Calculated properties

Q: What does GFN1-xTB (tight binding) give for w-BN (space group P6$_3$mc)?
A: The volume per atom is 5.9 Å³ per atom.
When BN (F-43m) is measured, the volume is 5.91 Å³/atom (diffraction).

Task: estimate the PET-MAD-S 1.6 (machine-learned potential) result for Y$_2$AuCuSb$_4$ (space group P$\bar{4}$m2) ((001) plane strained biaxially by +1%).
Answer: volume per atom 23.7 Å³ per atom

Task: estimate the GGA-PBEsol result for Pb$_7$S$_6$Se (space group C2/m) (under uniaxial strain of +1% in the [001] direction).
Answer: volume per atom 26.2 Å³ per atom

Q: What does r²SCAN give for TaRu3 (space group Pm-3m)?
A: The volume per atom is 14.6 Å³ per atom.

Q: What does r²SCAN give for HfNiGe (space group F$\bar{4}$3m) ((001) plane strained biaxially by +2%)?
A: The volume per atom is 16.9 Å³ per atom.

Q: What does GGA-PBEsol give for Pt$_4$Pd$_2$GeSi$_2$ (space group Immm)?
A: The volume per atom is 15.6 Å³ per atom.

Q: What does rigid-ion Morse (force field) give for Mg$_2$SnGeO$_6$ (space group R3) (under uniaxial strain of +1.6% in the [1$\bar{1}$00] direction)?
A: The volume per atom is 10.7 Å³ per atom.

Task: estimate the r²SCAN result for La2Hg (space group P63/mmc).
Answer: volume per atom 31.6 Å³ per atom